Calculated properties

Within DFT-HSE06, a (100) film of TaRu2Ge (about 8 Å thick (on the ordered crystal's own axes), with Fe for the outermost Ru) is found to have a computed band gap of 0.0 eV.
Within DFT-HSE06, TaPtAl (110) [F-43m, No. 216] (thickness t = 10.6 Å) is found to have a computed band gap of 0.0 eV.
FeCoNi6B4 [Amm2, No. 38] was studied in DFT-r2SCAN, where its computed band gap equals 0.0 eV.
Hf5In3 (110) [P4/mmm, No. 123] (thickness t = 6.5 Å) was studied in BLYP, where its computed band gap equals 0.0 eV.
Within DFT-r2SCAN, Y2Ge3 [C2/m] is found to have a computed band gap of 0.0 eV.
CsVSSe2 (100) [P-1, No. 2] (thickness t = 10.9 Å) was studied in DFT-HSE06, where its computed band gap equals 0.4 eV.
MnBiO4 (010) [Cmmm, No. 65] (thickness t = 10.1 Å) was studied in DFT-HSE06, where its computed band gap equals 0.0 eV.
Y5PtS4 (100) [I4/mmm, No. 139] (thickness t = 7.8 Å) was studied in DFT-HSE06, where its computed band gap equals 0.0 eV.
Within HISS, the (111) surface of Cs2UBr6 [Fm-3m] (6.4 Å film) (remark: doubtful) is found to have a computed band gap of 4.5 eV.
Within r2SCAN+rVV10, TaPt2 [Cmcm] is found to have a computed band gap of 0.0 eV.
Within HSE12s+SOC, the (001) surface of MgZrSb [I4/mmm] (7.4 Å film) is found to have a computed band gap of 0.0 eV.
Within DFT-r2SCAN, ZnTaNO2 [I4/mcm, No. 140] is found to have a computed band gap of 0.5 eV.
Within DFT-HSE06, MgPt2Zn2Ga2 (11-20) [R-3m, No. 166] (thickness t = 8.6 Å) is found to have a computed band gap of 0.0 eV.
Within HISS, SrPd4Si4 [I4/m, No. 87] is found to have a computed band gap of 0.0 eV.
BaYSe2H [P4/mmm, No. 123] was studied in LAK, where its computed band gap equals 2.1 eV.
Within DFT-HSE06, CsLiCd3O4 (010) [Cm, No. 8] (thickness t = 7.5 Å) is found to have a computed band gap of 2.4 eV.
Within DFT-HSE06, gallium antimonide [Cmc21, No. 36] is found to have a computed band gap of 0.7 eV. Experimentally, GaSb (zinc blende, F-43m) has a band gap of 0.81 eV (0 K, temperature-dependent photoluminescence).
Within DFT-HSE06, a slab model of the (010) surface of MgZrNi2 (about 10 Å thick, orientation given in the ordered crystal's axes, with cadmium in place of the outermost magnesium) is found to have a computed band gap of 0.0 eV.
WCo (10-10) [P63/mmc, No. 194] (thickness t = 8.3 Å) was studied in DFT-HSE06, where its computed band gap equals 0.0 eV.
Within DFT-HSE06, Na4MgZnCl4Br4 [Immm, No. 71] is found to have a computed band gap of 4.7 eV.
Within HISS, Mo4Co3 [P6/mmm, No. 191] is found to have a computed band gap of 0.0 eV.
Within sX-LDA, a sheet of MoSeTe [P63mc] (1 layer) is found to have a computed band gap of 1.5 eV.
TaCoAl2 (110) [P4/mmm, No. 123] (thickness t = 10.0 Å) was studied in DFT-r2SCAN, where its computed band gap equals 0.0 eV.
Within DFT-PBEsol, the (010) surface of TiCu3O4 [Cm] (5.9 Å film) (remark: doubtful: the gap is so narrow that the bands may be crossed or inverted) is found to have a computed band gap of 0.0 eV. Measurements on bulk TiCu3O4 (phase not stated) find an optical gap of 2.15 eV (powder, Tauc plot with exponent 1/2, UV-Vis DRS Tauc plot).